DFT results

crystal & space group & functional & result & experiment \\
\hline
PbS & P213 & a learned potential, harmonic, on a structure that the potential relaxed and DFT didn't & lowest zone-center optical phonon frequency (MLIP, imaginary shown as negative) 8 cm⁻¹; highest Γ-point phonon frequency without LO-TO splitting (machine-learning potential) 263 cm⁻¹; lowest cell-doubling zone-boundary phonon frequency (MLIP, imaginary modes shown as negative) 10 cm⁻¹; largest imaginary phonon frequency from a machine-learning potential (given as negative, 0 if none) 0 cm⁻¹; highest phonon frequency from a machine-learned interatomic potential 265 cm⁻¹; mean phonon frequency ⟨ω⟩ (MLIP) 128 cm⁻¹ & PbS (Fm-3m): highest zone-centre phonon 65 cm⁻¹ (at 300 K) \\
cubic perovskite caesium calcium chloride & - & DFT-r2SCAN & TDDFT absorption depth at 30.4 nm 58.5 nm; TDDFT absorption depth at 58.4 nm 11.7 nm; TDDFT reflectance at 30.4 nm 0.63 %; TDDFT reflectance at 58.4 nm 9.2 %; ratio of the absorption depth at 30.4 nm to that at 58.4 nm 5.0 & - \\
LiVMo3O12 & P1, #1 & at 0 K, r2SCAN+rVV10 & maximum rij^S 85.94 pm/V; maximum n³r (clamped) 1266.9 pm/V; clamped n³r/ε in the optimal direction (ε parallel to the applied field) 24.28 pm/V & - \\
HfBe2 & P6/mmm, #191 & r2SCAN+rVV10 & ρ 8.37 g cm⁻³; ΔE vs. competing phases 6 meV per atom; cohesive energy (E_coh) 5.01 eV atom⁻¹; total density of states (TDOS) at EF 0.49 per eV per atom & density 8.322 g/cm³ (X-ray density) \\